First-principles data

PBEsol predicts that BHO4Zn2 (space group P2_1, no. 4) has a ΔEf of -1.73 eV per atom. In the lab, it shows a formation enthalpy of -3030 kJ/mol for Zn4B2H2O8 (powder, solution calorimetry in hydrochloric acid).

PET-OMat-S (machine-learned potential) gives Fe3Ni6Pd (space group P2_1/m, no. 11) a ΔEf of -0.03 eV per atom.

r2SCAN+rVV10 gives TaW (space group Fd-3m) a ΔEf of -0.07 eV per atom.

HSE06 predicts that Mg2Pt2Rh2ScTi (space group P-42m, no. 111) has a ΔEf of -1.02 eV per atom.